Simulation summary

| compound | symmetry | case | functional | remark | calculated E_g [eV] | experiment |
|---|---|---|---|---|---|---|
| zinc blende SnGe | - | - | r²SCAN+SOC | - | 0.00 | - |
| CoPt2Ni intermetallic | P3m1, No. 156 | - | PBEsol | - | 0.00 | - |
| cubic perovskite PbTiO3 | - | at 2.5 GPa | GW (G₀W₀@PBE) | - | 2.83 | - |
| Ta2WMoC4 | Amm2 | -1.5% biaxial strain in the (010) plane | PBEsol | - | 0.00 | - |
| In2AlGaN2As2 | Fmm2, No. 42 | - | PBE | - | 0.00 | - |
| InSb3Te6 | - | sheet, on the lattice of BiSb3Te6 | HSE06 | - | 0.68 | - |
| titanium tantalum telluride (TiTaTe4) | P-3m1, No. 164 | -1.5% uniaxial strain along [11-20] | PBE+D3(BJ) | - | 0.00 | - |
| Au7Ag3Sn2Bi3 intermetallic | P3m1, No. 156 | at 1.5 GPa | TPSS | - | 0.00 | - |
| copper indium gallium oxide (Cu2InGaO4) | P-3m1, No. 164 | - | r2SCAN | - | 0.80 | - |
| CoAs2 | Pnnm | - | LAK | - | 0.00 | CoAs2 (P21/c): band gap 0.35 eV (thermal gap, approximate) |
| chalcopyrite MgGeP2 | - | - | HSE06@PBE | - | 2.05 | MgGeP2 (sphalerite, F-43m): band gap 2.0 eV |
| Zn3S2Se | P3m1 | -4.5% biaxial strain in the (0001) plane | HSE06 | - | 2.56 | - |
| SiGe3 | Cm | - | PBEsol | - | 0.37 | - |
| lanthanum lutetium oxide (LaLuO3) | P3m1, No. 156 | at 16 GPa | GW (G₀W₀@PBE) | doubtful: the result may have an error that comes from the set-up or the analysis | 4.06 | LaLuO3 (perovskite, Pnma) at ambient pressure: optical gap 5.6 eV |
| GaAl2N3 | Cmc21 | - | GLLB-SC | - | 5.08 | GaAl2N3 (alloy, P63mc): band gap 4.87 eV (film, optical transmittance and reflectance) |
| ruthenium iridium oxide (RuIrO4) | P2_1/c, No. 14 | -1.5% biaxial strain in the (001) plane | vdW-DF | - | 0.00 | - |
| FeMg3S8 | R-3 | - | WC | - | 0.25 | - |
| sodium hafnium molybdenum oxide (Na2HfMoO6) | R3, No. 146 | - | GLLB-SC | - | 3.69 | - |
| SnSiO4 | P-6m2 | - | GW (G₀W₀@PBE) | - | 5.63 | - |
| HfSeTe | - | 2D sheet, +2.4% biaxial strain in its plane | r2SCAN | - | 0.27 | - |
| LaHg2 intermetallic | P6/mmm, No. 191 | -3% biaxial strain in the (0001) plane | PBE | - | 0.00 | - |
| Ga4PAs3 | R3m, No. 160 | - | GW (G₀W₀@PBE) | - | 1.28 | Ga4PAs3 (alloy, F-43m): band gap 1.72 eV (film, photoluminescence) |
| Cs4LiAgV2O8 | Cm, No. 8 | - | HSE06 | - | 4.68 | - |
| tungsten nitride (WN) | P6_3mc, No. 186 | at 8 GPa | r2SCAN | - | 0.00 | - |
| B1 RbCl | - | - | GW (G₀W₀@PBE) | - | 7.84 | band gap 8.2 eV (rocksalt, 80 K, direct, Γ15(3/2)-Γ1 interband threshold, optical absorption) |
| Li4Cd2CS2 | P4/mmm | - | r2SCAN | - | 0.00 | - |
| Ag2AuSn intermetallic | P3m1, No. 156 | +1% biaxial strain in the (0001) plane | RPBE | - | 0.00 | - |
| In2AlAsSb2 | Imm2, No. 44 | - | r²SCAN+rVV10 | - | 0.41 | - |
| BaSr2Nb3O9 | P4/mmm | -2.25% biaxial strain in the (001) plane, other dimensions held | PBEsol | - | 0.00 | - |
| In6TeSSe4 | - | sheet, +3.2% uniaxial strain in its plane, at right angles to a shortest lattice vector, other dimensions held | PBEsol | - | 1.15 | - |
| calcium hafnium aluminum antimonide (CaHfAl5Sb5) | Cm, No. 8 | +1% biaxial strain in the (010) plane | PBE | - | 0.00 | - |
| barium aluminum titanium oxide (BaAl2TiO6) | R32, No. 155 | at 4 GPa | PBE | - | 1.54 | - |